Calculated properties

When NaNbO3 in Amm2 is calculated with DFT-PBEsol, the bulk modulus is 155 GPa. As measured, NaNbO3 (Pbcm) has a bulk modulus of 157.5 GPa (298 K).
We ran DFT-PBE on HfTaNbZrO8 in Cmm2 (+3% uniaxial strain along [100], other dimensions held) and found that its energy relative to the unstrained cell is 12.75 meV/atom and its uniaxial stress, positive in tension is 10.78 GPa.
When 3C-SiC in F4̄3m, #216 (+3% (111) biaxial strain) is calculated with DFT-PBEsol, the energy relative to the unstrained cell is 31.63 meV/atom and the mean in-plane stress, positive in tension is 15.67 GPa.
We ran DFT-HSE06 on chalcopyrite MgSiN₂ (under uniaxial strain of +1.6% in the [001] direction, other dimensions fixed) (remark: doubtful: it includes the strain energy of another functional's geometry) and found that its energy relative to the unstrained cell is 6.953 meV/atom.
We ran DFT-PBEsol on LaYO₃ in P3̄m1, #164 (-1.5% (0001) biaxial strain) (remark: doubtful) and found that its mean electron mass is 1.07 m_e.
When AlB₅P₆ in P6̄2m, #189 (pressurized to 6 GPa) is calculated with PBE+D3(BJ) (remark: doubtful), the density of states within about 0.4 eV of the Fermi level is 0.118 states/eV per atom.
When YSc2InN4 in I4/mmm (+1.5% uniaxial strain along [100]) is calculated with DFT-PBEsol, the volume is 12.5 Å³/atom.
We ran DFT-r2SCAN on BiTiO₃ in Pm3̄m, #221 (pressurized to 8 GPa) and found that its density of states within about 0.2 eV of the Fermi level is 0.449 states/eV per atom.
We ran DFT (LDA) on InSb (-1.5% (001) biaxial strain) and found that its volume is 33.2 Å³/atom. In experiments on unstrained InSb (F-43m), the volume is 33.98 Å³/atom (diffraction).
We ran DFT-PBE on AgLiTa₂O₆ in Cmmm, #65 and found that its longest distance from Ag to its first shell of neighbours is 2.761 Å.
We ran DFT-PBE on CdCoO₂ in Pmmm, #47 (pressurized to 4.5 GPa) and found that its largest spin moment on one atom is 2.491 μB.
When ordered Ge₀.₂₅Si₀.₇₅C in Pmm2, #25 (-2% (001) biaxial strain) is calculated with r2SCAN+rVV10, the lattice constant a is 2.550 Å, the lattice constant b is 2.796 Å, the lattice constant c is 12.23 Å, the density is 3.904 g/cm³, the mean distance to the nearest neighbour is 1.855 Å and the shortest distance from C to its first shell of neighbours is 1.534 Å.
We ran PET-OMat-S (machine-learned potential) on Mg₄CdZnO₆ in P3̄m1, #164 and found that its bulk modulus is 144 GPa.
We ran rVV10 on AsBi3 in Cm (remark: without LO-TO splitting) and found that its top optical phonon is 145 cm-1.
When GeTiO₂Se in Pmm2, #25 is calculated with DFT-PBEsol (remark: doubtful: the gap is so narrow that the bands may be inverted), the hole mass (harmonic mean over directions) is 0.115 m_e.
We ran DFT-PBE on La₃Ni₂Sn₇ in Cmmm, #65 and found that its volume is 25.1 Å³/atom.
When MgSn3O4 in P4mm is calculated with DFT-r2SCAN, the mean electron mass is 0.49 m_e.
When ordered Hf₀.₅Ti₀.₅Se₂ in P3̄m1, #164 (uniaxial strain ε = +1% along [112̄0]) is calculated with r2SCAN+D3(BJ), the volume is 23.6 Å³/atom.
When Pb₃SnTi₂O₉ in Cmm2, #35 is calculated with DFT-PBEsol, the volume is 13.0 Å³/atom.
When Rb2KVF6 in Fm-3m is calculated with WC, the net moment is 0.20 μB/atom.
We ran r2SCAN+rVV10 on SrSnNbTiO₆ in F4̄3m, #216 (pressurized to 2.5 GPa) and found that its computed band gap is 0.00 eV.
We ran DFT (LDA) on In₆N₂As₃Sb in P3m1, #156 (uniaxial strain ε = -3% along [112̄0]) and found that its lattice constant a is 4.040 Å, its lattice constant c is 20.50 Å, its density is 6.239 g/cm³, its mean distance to the nearest neighbour is 2.383 Å, its shortest distance from In to its first shell of neighbours is 2.121 Å and its longest distance from In to its first shell of neighbours is 2.625 Å.
We ran PBE+U on Eu₂Os₁₂As₇ in P6̄, #174 and found that its lattice constant a is 9.825 Å and its lattice constant c is 4.115 Å.
When a 2D slab of SnBi₂Te₄ (same cell size and shape as GeBi₂Te₄) is calculated with HSE06@PBE, the computed smallest direct gap is 1.230 eV.
We ran DFT-r2SCAN on Ti₅Nb₃ in Pm, #6 (remark: doubtful: it includes the strain energy of another functional's geometry) and found that its energy of formation is 0.12 eV/atom.
We ran HSE06@PBE on NaY₃S₃TeSe in P6̄, #174 and found that its computed smallest direct gap is 2.161 eV.
When GaSbS₃ in C2/m, #12 is calculated with DFT (LDA), the computed band gap is 1.15 eV.
When La3TaO7 in Cmmm (-1% biaxial strain in the (001) plane) is calculated with MACE-MPA-0 (machine-learned potential), the energy relative to the unstrained cell is 2.076 meV/atom and the mean in-plane stress, positive in tension is -2.163 GPa.
When rutile TiO2 in P42/mnm (+0.75% biaxial strain in the (001) plane) is calculated with GFN1-xTB (tight binding), the hole mass (harmonic mean over directions) is 0.876 m_e, the energy relative to the unstrained cell is 0.741 meV/atom and the mean in-plane stress, positive in tension is 1.694 GPa. When unstrained TiO2 (anatase, I41/amd) is measured, the hole mass is 0.8 m_e (298 K).
We ran GLLB-SC on ZrSn3S8 in R-3m and found that its hole mass (harmonic mean over directions) is 1.057 m_e.
When 2H-CuGaO₂ (+2% (0001) biaxial strain) is calculated with r2SCAN+D3(BJ), the computed band gap is 1.27 eV. Experiment gives unstrained CuGaO2 (phase not stated) an optical gap of 3.6 eV (direct absorption edge, at F and L points).
When a 2D slab of PbSc₂Te₄ is calculated with DFT-PBEsol (remark: without LO-TO splitting), the top optical phonon is 237 cm-1.